| crystal | space group | case | method | calculated band gap [eV] | experiment |
|---|---|---|---|---|---|
| tin zinc sulfide (SnZnS2) | P-4m2 | - | DFT-PBEsol | 0.00 | - |
| gallium aluminum oxide (GaAlO3) | R3m | -1% biaxial strain in the (0001) plane | HSE06@PBE | 3.71 | GaAlO3 (alloy, R-3c): band gap 6.45 eV (film, XPS energy-loss onset) |
| zirconium tantalum carbide (ZrTaC2) | R-3m | - | DFT-PBEsol | 0.00 | - |
| GaAlN2 | P4/mmm | +1.5% uniaxial strain along [110] | PW91 | 1.03 | - |
| potassium sodium copper oxide (KNa2CuO2) | I4mm | at 12 GPa | GW (G0W0@PBE) | 3.69 | - |
| InGaN2 | P3m1 | +2.4% biaxial strain in the (0001) plane, other dimensions held | DFT-PBE | 0.26 | In0.5Ga0.5N (alloy, wurtzite, P63mc): band gap 1.75 eV (film, 295 K, optical absorption) |
| gallium antimonide (GaSb) | - | +1% biaxial strain in the (110) plane | DFT-PBEsol | 0.00 | unstrained GaSb (sphalerite, F-43m): band gap 0.72 eV |
| B2PN | Pmc21 | - | BLYP | 1.20 | - |
| gallium phosphide (GaP) | - | - | DFT-HSE06 | 2.25 | band gap 2.2 eV (zincblende, 300 K) |
| silver indium sulfide (AgInS2) | R-3m | on the lattice of NaInS2 | DFT (LDA) | 0.00 | unstrained AgInS2 (phase not stated): band gap 1.9 eV (300 K, thermal gap) |
| 2H-silver gallium oxide | - | - | GLLB-SC | 1.67 | AgGaO2 (α, delafossite, R-3m): band gap 2.38 eV |
| zinc blende silicon carbide | - | -1.6% uniaxial strain along [110] | GFN1-xTB (tight binding) | 1.83 | unstrained SiC (3C, F-43m): band gap 2.2 eV (298 K) |
| ordered Si0.5Sn0.5 | P63mc | +0.75% biaxial strain in the (0001) plane | DFT (LDA) | 0.18 | - |
| zinc telluride (ZnTe) | - | at 1.5 GPa | DFT-PBEsol | 1.37 | ZnTe (F-43m) at ambient pressure: band gap 2.26 eV (bulk) |
| TiSiC2 | P3m1 | +2% uniaxial strain along [0001] | GLLB-SC | 2.11 | - |
| lithium antimonide (Li3Sb) | Fm-3m | +0.5% uniaxial strain along [111] | HSE06@PBE | 1.20 | unstrained Li3Sb (β, Fm-3m): band gap 1.25 eV |
| tungsten titanium carbide (WTiC2) | P-6m2 | on the lattice of WMoC2 | DFT-PBEsol | 0.00 | - |
| MAX-phase Ti2AlN | - | -2% biaxial strain in the (0001) plane | AM05 | 0.00 | unstrained Ti2AlN (MAX phase, P63/mmc): band gap 0 eV (a metal, no gap) |
| hcp zinc | - | -1.2% biaxial strain in the (0001) plane | PBEsol+D3(BJ) | 0.00 | unstrained Zn (P63/mmc): band gap 0 eV (a metal, no gap) |
| ordered Sc0.5Al0.5N | R-3m | - | DFT-r2SCAN | 1.20 | - |
| zinc blende boron phosphide | F-43m | +2.4% uniaxial strain along [001], other dimensions held | DFT (LDA) | 1.00 | unstrained BP (F-43m): band gap 2.0 eV (300 K) |
| rock salt scandium nitride | - | -2.4% biaxial strain in the (001) plane | AM05 | 0.00 | unstrained ScN (Fm-3m): band gap 0.9 eV |
| calcium oxide (CaO) | - | -1.6% uniaxial strain along [111] | GW (G0W0@PBE) | 5.89 | unstrained CaO (Fm-3m): band gap 7.0 eV |
| CaCN2 | R-3m | - | BLYP | 3.57 | - |
| B3N2P | I-4m2 | +2% biaxial strain in the (100) plane | DFT-PBEsol | 0.83 | - |
| cadmium telluride (CdTe) | - | +2.4% uniaxial strain along [110], other dimensions held | DFT-HSE06 | 1.44 | unstrained CdTe (sphalerite, F-43m): band gap 1.5 eV (at Γ) |
| ordered Cd0.5Zn0.5S | P-4m2 | at 2 GPa | HSE06@PBE | 2.61 | - |
| NiCuAl3 | P3m1 | - | DFT (LDA) | 0.00 | - |
| rock-salt SrTe | Fm-3m | - | GW (G0W0@LDA) | 2.66 | smallest direct gap 3.6 eV (optical spectroscopy) |
| Ba-Sn compound BaSn | Cmcm | - | DFT-PBE | 0.00 | - |
| BaAlSiH | P3m1 | - | GLLB-SC | 1.62 | - |
| barium gallium hydride (BaGa2H2) | P-3m1 | - | DFT-PBEsol | 0.00 | - |